## (112̄0) trigonal InScN₂ surface (P3m1), 5.3 Å film
PBEsol results
ionization potential: 4.5 eV

## AgPb (Pm-3m), (110) surface, 15.5 Å film
WC results
remark: doubtful: it includes the strain energy of another functional's geometry
surface energy: 0.6 J/m²

## NiHgAl4 (R-3m), (11-20) surface, 4.1 Å film
PBEsol results
surface energy: 1.2 J/m²

## (110) tetragonal CoCuAl₂ surface (P4/mmm), 4.0 Å film
LDA results
net magnetic moment: 0.1 μB per atom

## In2GaAlN4 (I-4), neutral Ga-on-In antisite (site 1 of 2), 32-atom cell
PBEsol results
calculated widest gap near the Fermi level: 1.012 eV
calculated gap between filled and empty levels: 1.012 eV

## CuInSSe (P3m1)
PBEsol results
bulk modulus: 62 GPa

## Mg3Zn2O5 (C2/m), (100) surface, 17.3 Å film
TPSS results
work function: 5.0 eV

## (110) tetragonal Li₄SrN₂ surface (I4₁/amd), 5.4 Å film
MACE-MPA-0 (machine-learned potential) results
surface energy: 1.0 J/m²

## (112̄0) trigonal InGaAlP₃ surface (P3m1), 7.9 Å film
HSE06@PBE results
calculated band gap: 2.0 eV

## ilmenite-type lithium metaniobate
MACE-MPA-0+D3(BJ) (machine-learned potential) results
volume: 11 Å³ per atom
observed: volume 11.26 Å³/atom (diffraction)

## cubic Zr₃SnC₄ (P4̄3m)
WC results
hole mass (harmonic mean over directions): 0.938 m_e

## TeSe5 (C2), Sb substituting for Se (site 3 of 3), 20% Sb
PBE results
calculated gap between filled and empty levels: 0.000 eV